Simulation summary

* La<sub>2</sub>LuNiAl<sub>3</sub>Ge<sub>2</sub> [Amm2], +1% uniaxial strain along [010]: r2SCAN longest distance from Ni to its first shell of neighbours 3.001 Å, mean transverse strain -0.319 %
* Ca<sub>3</sub>PdGa<sub>3</sub>Ge<sub>2</sub> [P-62m], +3% biaxial strain in the (0001) plane, other dimensions held: LAK theoretical band gap 0.0 eV
* YPd2Al [P63/mmc], +1% biaxial strain in the (0001) plane: PET-OMAD-S (machine-learned potential) energy relative to the unstrained cell 2.186 meV/atom, mean in-plane stress, positive in tension 1.837 GPa
* VMnFeAl [F-43m]: PBEsol+SOC magnetic moment 0.2 μB per atom; vs measured: saturation moment per atom 0.21 μB (quaternary Heusler with Fe/Mn disorder, 3 K, isothermal magnetization)